First-principles data

formula	theory	volume [Å³/atom]	experimental value
half-Heusler MnIrSn	r2SCAN	19.3	volume 19.69 Å³/atom (diffraction)